Li8MnAg4 (space group Fmm2) was studied in PBE, where its volume per atom equals 16.9 Å3/atom.

Within PBEsol, LiBiTi2O6 (space group R3) (-1% biaxial strain in the (0001) plane) is found to have a strain energy of 1.934 meV per atom and an average in-plane normal stress (+ tensile, − compressive) of -2.790 GPa.

Al (space group Fm-3m, No. 225) (starting from the I4/mmm structure) was studied in PBE, where its volume per atom equals 16.4 Å3/atom. In experiments on Al (Fm-3m), the volume is 16.41 Å³/atom (diffraction).

alpha-MoSi2 (space group I4/mmm) was studied in PBE, where its theoretical density equals 6.185 g/cm3, its average nearest-neighbor distance equals 2.607 Å, its unit-cell edge length a equals 3.219 Å, its lattice constant c equals 7.880 Å and its average nearest-neighbor distance at the 10-coordinate Mo site equals 2.625 Å. Experiment gives MoSi2 (I4/mmm) a density of 6.2 g/cm³ (pore-free) and a = 3.19, c = 7.83 Å (C11b).

Within rev-vdW-DF2, Ge8SSe3Te4 (space group Pm) (+0.8% uniaxial strain along [010]) is found to have a unit-cell edge length a of 8.712 Å, a lattice parameter b of 4.086 Å, a lattice constant c of 11.61 Å, a theoretical density of 5.465 g/cm3, an average nearest-neighbor distance of 2.628 Å and a shortest center-to-vertex distance in the S coordination polyhedron of 2.415 Å.

Within PBEsol, LaFeSi (space group P4/nmm) (-4.5% uniaxial strain along [001]) is found to have a unit-cell edge length a of 4.076 Å, a lattice constant c of 6.705 Å, a theoretical density of 6.644 g/cm3, an average nearest-neighbor distance of 2.528 Å, a shortest center-to-vertex distance in the La coordination polyhedron of 2.957 Å and a maximum first-shell bond length around lanthanum of 3.237 Å. In the lab, unstrained LaFeSi (tetragonal layered 111-type, P4/nmm) shows a = 4.11, c = 7.16 Å (powder X-ray diffraction).

CuCl2 (space group R-3m, No. 166) was studied in PBE+D3(BJ), where its magnetic moment equals 0.33 μB per atom.

InAlPSb (space group P3m1, No. 156) (biaxial ε_∥ = +1.5%, (11-20) plane) was studied in PBEsol, where its ε_zz (z normal to the (11-20) plane) equals -1.001 %.

V2O2Se (space group I41md, No. 109) was studied in PBEsol, where its DOS near E_F (about ±0.2 eV) equals 0.831 states/eV per atom, its degree of spin polarisation around E_F equals 28.47 % and its maximum local spin moment equals 1.133 μB.

Sn3GeSe4 (space group Pm, No. 6) (+1% biaxial (001) strain at constant perpendicular cell length) was studied in HSE06@PBE, where its calculated bandgap equals 1.07 eV.

Within SCAN, AgIn (space group Pm-3m, No. 221) (remark: doubtful: it includes the strain energy of another functional's geometry) is found to have a relative energy vs. the P4mm polymorph of 45.89 meV per atom.

Within PBE+D3(BJ), In4Al2P5Sb (space group Pm, No. 6) (-4.5% axial strain along [001] at fixed cross-section) is found to have a calculated bandgap of 0.47 eV.

WHfS3Te (space group P3m1, No. 156) (pressurized to 1.5 GPa) was studied in AM05, where its DOS near E_F (about ±0.2 eV) equals 0.389 states/eV per atom.

Within PBEsol+U, Pb2HfTiO6 (space group I4mm, No. 107) is found to have a directional harmonic mean hole mass ⟨1/m_h*⟩⁻¹ of 0.497 m0.

CoPt3Al6 (space group P3m1) (+1.6% biaxial strain in the (0001) plane) was studied in SevenNet-0 (machine-learned potential), where its strain energy equals 4.788 meV per atom and its average in-plane normal stress (+ tensile, − compressive) equals 3.023 GPa.

Within PBEsol, In2GaPAs2 (space group Cm) is found to have a shear modulus (VRH average) of 33.02 GPa and an isotropic Young's modulus in the Voigt–Reuss–Hill (VRH) scheme of 84.39 GPa.

Cu3Mg3P4 (space group P-43m, No. 215) was studied in PBEsol, where its calculated bandgap equals 0.00 eV.

Within PBE, Hf4ZrW3C8 (space group Cm, No. 8) (biaxial ε_∥ = +1.2%, (001) plane) is found to have a DOS near E_F (about ±0.4 eV) of 0.262 states/eV per atom.

ZrTi5N6 (space group C2/m) (+2% biaxial strain in the (001) plane) was studied in PBEsol, where its DOS near E_F (about ±0.4 eV) equals 0.435 states/eV per atom.

NaLaHf2O6 (space group I-42m, No. 121) (biaxial ε_∥ = +1%, (110) plane) was studied in r2SCAN, where its directional harmonic mean hole mass ⟨1/m_h*⟩⁻¹ equals 1.242 m0 and its average in-plane normal stress (+ tensile, − compressive) equals 3.754 GPa.

FeSe (space group P63/mmc, No. 194) was studied in rev-vdW-DF2 (remark: doubtful), where its relative energy vs. the P4/nmm polymorph equals 162.4 meV per atom.

Al3Ta3N8 (space group P-6) was studied in r2SCAN, where its calculated direct gap E_g,dir equals 2.221 eV.

Within PBEsol, VMoN2 (space group P-3m1, No. 164) (under uniaxial strain of +2% in the [0001] direction) is found to have a volume per atom of 9.2 Å3/atom.

Pt5S3Se7 (space group Cm, No. 8) was studied in PBE+D3(BJ), where its volume per atom equals 19.1 Å3/atom.